DFT results

r2SCAN meta-GGA gives Pd₃Sn (No. 59) (same cell size and shape as Cu₃Sn) a lowest optical phonon at the zone centre (negative if imaginary) of 94.99 cm⁻¹.
HSE06 hybrid DFT gives In₃GaN₃Sb (No. 6) a density of states within about 0.2 eV of the Fermi level of 0.156 states/eV per atom.
DFT-LDA predicts that GeTe₂ (No. 14) has a density of states within about 0.4 eV of the Fermi level of 0.303 states/eV per atom.
r2SCAN+D3(BJ) gives Cu a volume of 11.2 Å³/atom. When it is measured, the volume is 11.79 Å³/atom (293 K, diffraction).
PET-OMat-S (machine-learned potential) gives rock-salt InAs ((001) biaxial strain, ε = -2%) a volume of 23.1 Å³/atom. Experimentally, unstrained InAs (F-43m) has a volume of 27.79 Å³/atom (diffraction).
r2SCAN meta-GGA predicts that ilmenite-type NaNbO₃ ((0001) biaxial strain, ε = -1%) has a strain normal to the (0001) plane of 0.643 %.
HSE06 hybrid DFT gives Ag₂GeS₃ (No. 9) ((010) biaxial strain, ε = +1%) a lowest optical phonon at the zone centre (negative if imaginary) of 25.89 cm⁻¹.
r2SCAN meta-GGA predicts that RbNaZn₂P₂ (No. 164) has a volume of 22.8 Å³/atom.
HSE06 hybrid DFT predicts that Ag₂P₂O₇ (No. 12) has a bulk modulus of 67 GPa.
DFT (PBEsol) predicts that PoGa₂S₄ (No. 87) ((001) biaxial strain, ε = +3.6%) has an energy relative to the unstrained cell of 6.090 meV/atom and a mean in-plane stress, positive in tension of 1.037 GPa.
HSE06+D3(BJ) gives Ti₂MoS₅Se (No. 8) an energy of formation of -1.20 eV/atom.
PET-OMat-S (machine-learned potential) gives Ca₂AuBi (No. 225) (remark: without LO-TO splitting) a top optical phonon of 164 cm-1.
r2SCAN meta-GGA predicts that monoclinic AlNbO₄ (No. 12) (-1.5% uniaxial deformation along [010]) (remark: doubtful: two programs disagree under PBEsol) has a shortest distance from O to its first shell of neighbours of 1.793 Å.
PET-OMAD-S (machine-learned potential) gives GaAl7P8 (P3m1) a lowest optical phonon at the zone centre (negative if imaginary) of 42.28 cm⁻¹, a mean lattice thermal conductivity at 300 K of 41.99 W/(m K), a lattice thermal conductivity across the c axis at 300 K of 49.48 W/(m K), a lattice thermal conductivity along the c axis at 300 K of 27.02 W/(m K) and a mean lattice thermal conductivity at 300 K with a single isotope of each element of 42.36 W/(m K).
RS-DDH predicts that ScBrI2 (Cm) has a theoretical smallest direct gap of 4.766 eV.
DFT-LDA gives TiW₃ (No. 123) a density of states within about 0.2 eV of the Fermi level of 0.698 states/eV per atom and a mean Fermi velocity of 5.954 10⁵ m/s.